Simulation summary

Q: What does SCAN0 give for ordered ZnS₀.₅Te₀.₅ (I4̄2d)?
A: The calculated bandgap energy is 3.45 eV.
In the lab, ZnS0.5Te0.5 (alloy) shows a band gap of 2.36 eV.

Q: What does PBEsol+DMFT give for MnTa3B4 (Pmm2)?
A: The maximum long-time d-shell magnetic moment in the paramagnetic phase is 1.781 Bohr magnetons and the max. instantaneous d moment is 2.488 Bohr magnetons.

Q: What does PBEsol give for SnCa₆SiO₂ (P4/mmm)?
A: The average volume per atom is 21.1 Å^3/atom.

Q: What does MACE-MPA-0 (machine-learned potential) give for Bi₃CdMg₃Cs (Pmm2) (remark: without LO-TO splitting)?
A: The top zone-centre optical mode is 211 cm⁻¹.

Q: What does PBEsol give for MoCaO₃ (I4/mcm) (keeping the SrMoO₃ lattice)?
A: The mean nearest-neighbour distance is 2.104 Å and the Ca-site bond length averaged over the 12 nearest neighbours is 2.805 Å.

Q: What does PBEsol give for Hf₂Ge (I4/mcm) (-1.6% isotropic strain within the (110) plane)?
A: The calculated bandgap energy is 0.00 eV.
In experiments on unstrained Hf2Ge (I4/mcm), the band gap is 0 eV (metallic, no gap).

Q: What does r2SCAN give for In₂Te (Cmcm) (at a pressure of 4 GPa)?
A: The longest In bond length in the first coordination shell is 3.077 Å and the ΔV/V0 is -9.663 %.

Q: What does HSE06 give for GaSnTlF₆ (P3)?
A: The calculated bandgap energy is 5.42 eV.